Simulation summary

crystal	symmetry	system	method	remark	cell volume per atom [Å³/atom]	expt.
Co2Pd	Immm	-3% biaxial strain in the (001) plane	MEAM (force field)	doubtful: it relaxed to a cell whose proportions differ from the given one's by over 8%	12.1	-
CsCl-type AlFe	-	-	MACE-MPA-0 (machine-learned potential)	-	11.7	volume = 12.32 Å³/atom (diffraction)
t-HfO₂	-	under biaxial strain of +2% in the (001) plane	GGA-PBEsol	-	11.3	unstrained HfO2 (P21/c): volume = 11.53 Å³/atom (diffraction)
TiHfI₈	P2, #3	-	PBE+D3(BJ)	-	38.1	-
Hf₂NO	R3̄m, #166	-	GGA-PBEsol	-	11.5	-
WMoS2Se2	R3m	at 2 GPa	CHGNet 0.3.0+D3(BJ) (machine-learned potential)	-	18.0	-
2H-SiC	P6₃mc, #186	under biaxial strain of -1% in the (0001) plane	Tersoff (force field)	-	10.2	unstrained SiC (P63mc): volume = 10.34 Å³/atom (diffraction)
Ca3Mn2Al7	R-3m	-	GGA-PBE	-	19.7	-